DFT results

- wurtzite-derived CdGeN₂: DFT-r2SCAN computed least direct gap 1.46 eV
- BiSb₃Te₆ (No. 160): DFT-HSE06 computed least direct gap 0.55 eV, computed band gap with spin-orbit coupling 0.12 eV [experiment: BiSb3Te6 (alloy, R-3m): band gap = 0.17 eV (FTIR absorption edge)]
- InGa₂AlO₆ (No. 12): DFT-r2SCAN computed least direct gap 2.99 eV
- NaVN₂ (No. 146): DFT-HSE06 computed least direct gap 2.21 eV
- beta-B2O3 (Cmc21): PBE0 computed least direct gap 11.65 eV, density 3.11 g/cm³ [experiment: density = 3.11 g/cm³ (B2O3-II)]
- ordered Ge₀.₂Si₀.₈ (No. 88): DFT-HSE06 computed least direct gap 1.84 eV, computed band gap with spin-orbit coupling 1.07 eV [experiment: Ge0.2Si0.8 (alloy, amorphous): optical gap = 1.62 eV (film, hydrogenated (a-Si1-xGex:H), glow discharge)]
- Mo₅N₈ (No. 63): DFT-PBEsol computed least direct gap 0.26 eV
- MgInAsTe (Pca21): DFT-HSE06 computed least direct gap 1.83 eV, computed band gap with spin-orbit coupling 1.65 eV
- CdBe₂Se₃ (No. 36): DFT-HSE06 computed least direct gap 3.41 eV, density 5.02 g/cm³, energy above competing phases 30 meV/atom
- CaBi₂O₄ (No. 15): DFT-HSE06 computed least direct gap 3.72 eV, computed band gap with spin-orbit coupling 3.56 eV
- Cu₃WO₆ (No. 205): DFT-HSE06 computed least direct gap 3.42 eV, density 6.60 g/cm³, energy above competing phases 3 meV/atom [experiment: density = 6620 kg/m³]
- In₄GaAl₃P₈ (No. 1): DFT-HSE06 computed least direct gap 2.36 eV
- ZnBeSi₂N₄ (No. 7): DFT-HSE06 computed least direct gap 6.15 eV, density 4.17 g/cm³, energy above competing phases 34 meV/atom
- CsKNaBP₂ (No. 129): DFT-HSE06 computed least direct gap 2.70 eV
- LaTaO₄ (No. 15): DFT-HSE06 computed least direct gap 5.87 eV, density 7.72 g/cm³, energy above competing phases -49 meV/atom
- KAs (P212121): DFT-HSE06 computed least direct gap 1.33 eV, computed band gap with spin-orbit coupling 1.32 eV